Calculated properties

crystal & symmetry & system & lab value & functional & remark & result \\
\hline
BGaNP & #156 & - & - & DFT (LDA) & - & electronic density of states near the Fermi level (within about 0.2 eV) 0.148 states/eV per atom \\
Pb$_{3}$Y & #221 & - & - & DFT-PBE & doubtful & electronic density of states near the Fermi level (within about 0.2 eV) 0.572 states/eV per atom; average electron speed at the Fermi level 5.785 10⁵ m/s \\
ordered W$_{0.5}$Mo$_{0.5}$Si$_{2}$ & #12 & - & - & rev-vdW-DF2 & doubtful: the average over energy may be far from the value at the Fermi level itself, and can even change the other way & electronic density of states near the Fermi level (within about 0.2 eV) 0.085 states/eV per atom \\
NTiW & #156 & - & - & revPBE & - & electronic density of states near the Fermi level (within about 0.2 eV) 0.427 states/eV per atom; average electron speed at the Fermi level 5.211 10⁵ m/s \\
CGe$_{2}$HfSi$_{2}$ & #156 & - & - & DFT-PBE & - & electronic density of states near the Fermi level (within about 0.2 eV) 0.420 states/eV per atom \\
WC-type NNb & - & - & NNb (hexagonal epsilon, P63/mmc): Young's modulus = 510 GPa (ceramic, 300 K, ultrasonic measurements); NNb (phase not stated): shear modulus = 156 GPa (isotropic average) & DFT-PBE & - & electronic density of states near the Fermi level (within about 0.2 eV) 0.114 states/eV per atom; modulus of rigidity (Hill average) 214.3 GPa; polycrystalline Young's modulus (Hill) 524.0 GPa; elastic constant C$_{11}$ 568.4 GPa; elastic constant C$_{12}$ 205.0 GPa; elastic constant C$_{13}$ 133.0 GPa \\
Ag$_{2}$CuGa & #123 & external pressure of 16 GPa & - & AM05 & - & electronic density of states near the Fermi level (within about 0.2 eV) 0.277 states/eV per atom \\
N$_{3}$Nb$_{2}$Zr & #71 & in the TaNb$_{2}$N$_{3}$ lattice & - & DFT-PBE & - & electronic density of states near the Fermi level (within about 0.2 eV) 0.383 states/eV per atom \\
ordered InP$_{0.5}$Sb$_{0.5}$ & #160 & (0001) plane strained biaxially by +2%, remaining dimensions unchanged & - & DFT-PBE & - & electronic density of states near the Fermi level (within about 0.2 eV) 0.065 states/eV per atom; mean in-plane stress σ$_{∥}$ (positive = tensile) 1.934 GPa \\
ordered SnSSe$_{0.5}$Te$_{0.5}$ & #156 & shear strain of +2.25% between the [11$\bar{2}$0] and [1$\bar{1}$00] directions & - & DFT (LDA) & - & electronic density of states near the Fermi level (within about 0.2 eV) 0.241 states/eV per atom \\
GePdPt$_{3}$Si$_{3}$ & #6 & - & - & DFT-r2SCAN & - & electronic density of states near the Fermi level (within about 0.2 eV) 0.230 states/eV per atom \\
cubic CTi & - & - & - & DFT-PBEsol & - & electronic density of states near the Fermi level (within about 0.2 eV) 0.153 states/eV per atom; average electron speed at the Fermi level 5.618 10⁵ m/s \\
Hf$_{2}$MoS$_{6}$ & - & two-dimensional (2D) nanosheet & - & DFT-PBEsol & - & electronic density of states near the Fermi level (within about 0.2 eV) 0.575 states/eV per atom \\
LaNiSi & #109 & (001) biaxial strain, ε = -1.5% & - & DFT-PBEsol & - & electronic density of states near the Fermi level (within about 0.2 eV) 0.737 states/eV per atom; energy relative to the unstrained structure 4.462 meV atom⁻¹; mean in-plane stress σ$_{∥}$ (positive = tensile) -2.344 GPa \\
MAB phase AlB$_{2}$Mo$_{2}$ & - & - & - & SCAN & - & electronic density of states near the Fermi level (within about 0.2 eV) 0.390 states/eV per atom \\
AlB2-type B$_{2}$Y & #191 & uniaxial [1$\bar{1}$00] strain of +1.5%, laterally clamped & - & optB88-vdW & - & electronic density of states near the Fermi level (within about 0.2 eV) 0.309 states/eV per atom; average electron speed at the Fermi level 6.088 10⁵ m/s \\
W3SiC4 & P-43m & - & - & DFT-r2SCAN & - & electronic density of states near the Fermi level (within about 0.2 eV) 0.468 states/eV per atom \\
BiCoS$_{3}$ & #99 & - & - & DFT-PBEsol & - & electronic density of states near the Fermi level (within about 0.2 eV) 0.795 states/eV per atom \\
CN$_{4}$Ti$_{5}$ & #12 & shear strain of +2.25% between the [001] and [010] directions & - & DFT (LDA) & - & electronic density of states near the Fermi level (within about 0.2 eV) 0.334 states/eV per atom; energy relative to the unstrained structure 3.519 meV atom⁻¹; shearing stress 5.473 GPa \\
Cd$_{3}$Se$_{3}$SnTe & #99 & - & - & rev-vdW-DF2 & - & electronic density of states near the Fermi level (within about 0.2 eV) 0.194 states/eV per atom \\
C$_{5}$Ta$_{3}$W$_{2}$ & #12 & (001) biaxial strain, ε = -3% & - & DFT-PBEsol & - & electronic density of states near the Fermi level (within about 0.2 eV) 0.356 states/eV per atom; energy relative to the unstrained structure 47.41 meV atom⁻¹; mean in-plane stress σ$_{∥}$ (positive = tensile) -24.13 GPa \\
CdSeSn$_{2}$Te$_{2}$ & #156 & - & - & DFT-r2SCAN & doubtful & electronic density of states near the Fermi level (within about 0.2 eV) 0.048 states/eV per atom \\
Se$_{2}$SnZn & #166 & - & - & DFT-PBE & - & electronic density of states near the Fermi level (within about 0.2 eV) 0.083 states/eV per atom; modulus of rigidity (Hill average) 23.40 GPa; polycrystalline Young's modulus (Hill) 61.89 GPa; elastic constant C$_{11}$ 84.69 GPa; elastic constant C$_{12}$ 44.39 GPa; elastic constant C$_{13}$ 42.94 GPa \\
face-centered cubic Ti & - & - & - & DFT-r2SCAN & - & electronic density of states near the Fermi level (within about 0.2 eV) 1.513 states/eV per atom; average electron speed at the Fermi level 3.664 10⁵ m/s \\
1T-PtSe$_{2}$ & #164 & (0001) biaxial strain, ε = +3% & - & r2SCAN+rVV10 & - & electronic density of states near the Fermi level (within about 0.2 eV) 0.212 states/eV per atom \\
Ca2CuO2Cl2 & I4/mmm & -1% biaxial strain in the (001) plane & - & MS2 & - & electronic density of states near the Fermi level (within about 0.2 eV) 0.103 states/eV per atom \\
As$_{2}$CoNi & #164 & [11$\bar{2}$0] axis strained uniaxially by -2.4% & - & DFT-PBE & - & electronic density of states near the Fermi level (within about 0.2 eV) 0.673 states/eV per atom; average electron speed at the Fermi level 4.318 10⁵ m/s; energy relative to the unstrained structure 3.146 meV atom⁻¹; uniaxial stress (+ tensile, − compressive) -3.021 GPa \\
NbMoCN & P3m1 & - & - & DFT (LDA) & - & electronic density of states near the Fermi level (within about 0.2 eV) 0.295 states/eV per atom; average electron speed at the Fermi level 3.426 10⁵ m/s \\
Ni$_{2}$PdPtSi$_{4}$ & #6 & - & - & DFT-PBE & - & electronic density of states near the Fermi level (within about 0.2 eV) 0.253 states/eV per atom \\
rutile-type IrO$_{2}$ & - & [110] axis strained uniaxially by -2% & - & r2SCAN+SOC & - & electronic density of states near the Fermi level (within about 0.2 eV) 0.444 states/eV per atom; energy relative to the unstrained structure 6.464 meV atom⁻¹; uniaxial stress (+ tensile, − compressive) -9.882 GPa \\
CsCl-type MoTa & - & shear strain of +1.8% between the [001] and [110] directions & - & DFT-PBE & - & electronic density of states near the Fermi level (within about 0.2 eV) 0.624 states/eV per atom; average electron speed at the Fermi level 7.575 10⁵ m/s; energy relative to the unstrained structure 0.701 meV atom⁻¹; shearing stress 0.958 GPa \\
alpha-Sn & #227 & (111) biaxial strain, ε = +1% & - & DFT-r2SCAN & - & electronic density of states near the Fermi level (within about 0.2 eV) 0.024 states/eV per atom \\